{"formula": "Ga2NAs", "sg": "P3m1", "xc": "PBEsol", "cell volume per atom [Å^3/atom]": 16.6}
{"formula": "SiGeC2", "sg": "P4/mmm", "xc": "MACE-MPA-0 (machine-learned potential)", "cell volume per atom [Å^3/atom]": 9.8}
{"formula": "RuPt4", "sg": "No. 139", "xc": "PET-MAD-S 1.6 (machine-learned potential)", "cell volume per atom [Å^3/atom]": 14.9}
{"formula": "Co2CrFe3O8", "sg": "R-3m", "xc": "PBE", "remark": "not the ground state", "cell volume per atom [Å^3/atom]": 9.8}
{"formula": "Zn3SiGe2N6", "sg": "No. 12", "xc": "LDA", "cell volume per atom [Å^3/atom]": 9.0}
{"formula": "K2Se3", "sg": "No. 36", "xc": "SevenNet-0 (machine-learned potential)", "cell volume per atom [Å^3/atom]": 32.4, "experiment": "volume = 30.89 Å³/atom (diffraction)"}
{"formula": "Zn3S2Te", "sg": "R3", "xc": "PBEsol", "cell volume per atom [Å^3/atom]": 21.9}
{"formula": "Fe2Co", "sg": "No. 69", "xc": "PET-OMat-S (machine-learned potential)", "cell volume per atom [Å^3/atom]": 11.5}
{"formula": "Ba3Sr3Pb2O2", "sg": "No. 115", "xc": "PBE", "cell volume per atom [Å^3/atom]": 31.4}
{"formula": "Sr3ZrTi2O9", "sg": "No. 65", "xc": "LDA", "cell volume per atom [Å^3/atom]": 12.3}
{"formula": "TaVO5", "sg": "P21/m", "xc": "r2SCAN", "cell volume per atom [Å^3/atom]": 12.9, "experiment": "TaVO5 (Pnma): volume = 16.19 Å³/atom (diffraction)"}
{"formula": "ordered Hf0.5Ti0.5O2", "sg": "No. 13", "xc": "PBEsol", "cell volume per atom [Å^3/atom]": 12.6}